Computed values

At the DFT-LDA level, tetragonal Cs-Sr-Bi compound CsSrBi (P4/nmm, tetragonal) shows a heat of formation of -0.78 eV per atom.
At the evGW0@PBEsol level, orthorhombic C4H3F2N (Pbca, orthorhombic) (pressure: 3 GPa) shows a calculated E_g of 5.74 eV.
At the HSE06+D3 level, triclinic C10H14O4Pt (P-1, triclinic) shows an atomic volume of 9.3 Å3/atom. When C10H14O4Pt (P-1) is measured, the volume is 9.54 Å³/atom (200 K, diffraction).
According to r2SCAN meta-GGA, rhombohedral ordered Mg0.2Cd0.4Hg0.4S (R3m, rhombohedral) (pressure: 2 GPa) has a length of lattice vector a of 4.104 Å, a cell length c of 50.11 Å, a crystallographic density D_x of 5.524 g/cc, a mean NN distance of 2.496 Å, a shortest Mg–X distance (X in the first shell) of 2.419 Å and a distance from Mg to its farthest first-shell neighbor of 2.458 Å.
At the WC level, tetragonal TlNaCsPO4 (I-4, tetragonal) shows an effective mass of electrons of 1.88 m0.
According to PET-OMAD-S (machine-learned potential), tetragonal rubidium magnesium antimonide (RbMgSb) (P4/nmm, tetragonal) has a softest optical mode frequency at q = 0 (negative if unstable) of 62.69 1/cm.
According to SCAN, CaSc2FeSe6 (R-3) has a magnetic moment per atom of 0.44 μB per atom.
At the PBEsol+SOC level, tetragonal Ir-Co-Al compound Ir2CoAl4 (P4/mmm, tetragonal) (fixed Cu2CoAl4 cell) shows a N(E) within ~0.2 eV of E_F of 0.425 states/eV per atom, a maximum site-projected spin moment of 0.285 Bohr magnetons and a highest atom-resolved orbital moment m_L in absolute value of 0.011 Bohr magnetons.